Calculated properties

monoclinic SnPb₅Br₁₂ [C2/m, no. 12] was studied in r2SCAN+rVV10 (remark: has imaginary modes; without LO-TO splitting), where its highest optical phonon frequency at Γ equals 151 1/cm.
cubic MgSc₃C [Pm3̄m, no. 221] was studied in r2SCAN (remark: without LO-TO splitting), where its highest optical phonon frequency at Γ equals 376 1/cm.
Within r2SCAN, rhombohedral zinc oxide [R3m, no. 160] (remark: without LO-TO splitting) is found to have a highest optical phonon frequency at Γ of 553 1/cm. Measurements on ZnO (P63mc) find a highest zone-centre phonon of 552 cm⁻¹ (the silent B1 mode, at 10 K, by inelastic neutron scattering, on a single crystal).
tetragonal KBC₄N₄ [I4₁/a, no. 88] was studied in r2SCAN (remark: without LO-TO splitting), where its highest optical phonon frequency at Γ equals 2301 1/cm.
Within r2SCAN+rVV10, rhombohedral GdKTe₂ [R3̄m, no. 166] (remark: without LO-TO splitting) is found to have a highest optical phonon frequency at Γ of 150 1/cm.
orthorhombic Ta₄FeNiO₁₂ [Cmmm, no. 65] was studied in r2SCAN+U (remark: without LO-TO splitting), where its highest optical phonon frequency at Γ equals 888 1/cm.
brownmillerite (tetracalcium aluminoferrite) was studied in r2SCAN+U (remark: without LO-TO splitting), where its highest optical phonon frequency at Γ equals 805 1/cm.
Within r2SCAN, beta-AlCuAu₂ (remark: without LO-TO splitting) is found to have a highest optical phonon frequency at Γ of 221 1/cm.
fergusonite yttrium tantalate [C2/c, no. 15] was studied in r2SCAN (remark: without LO-TO splitting), where its highest optical phonon frequency at Γ equals 820 1/cm. In experiments on it, the highest zone-centre phonon is 825 cm⁻¹ (powder, Raman at room temperature).
Within r2SCAN+rVV10, InAlP2S8 [P222] (remark: without LO-TO splitting) is found to have a highest optical phonon frequency at Γ of 595 1/cm.
Within r2SCAN, ZrCu5 [F-43m] (remark: without LO-TO splitting) is found to have a highest optical phonon frequency at Γ of 355 1/cm.
Zn(HSeO3)2·2H2O [P21/c] was studied in r2SCAN+rVV10 (remark: without LO-TO splitting), where its highest optical phonon frequency at Γ equals 3539 1/cm.
tetragonal V₄Cs₂O₉ [P4₂/m, no. 84] was studied in r2SCAN+U (remark: without LO-TO splitting), where its highest optical phonon frequency at Γ equals 1022 1/cm.
NiAs-type rhodium monotelluride was studied in r2SCAN (remark: without LO-TO splitting), where its highest optical phonon frequency at Γ equals 193 1/cm.
Within r2SCAN, cubic GaMgF₆ [Fm3̄m, no. 225] (remark: without LO-TO splitting) is found to have a highest optical phonon frequency at Γ of 612 1/cm.
tetragonal ordered Ba₀.₂Sr₀.₈FeO₃ [P4/mmm, no. 123] was studied in r2SCAN+U (remark: without LO-TO splitting), where its highest optical phonon frequency at Γ equals 536 1/cm.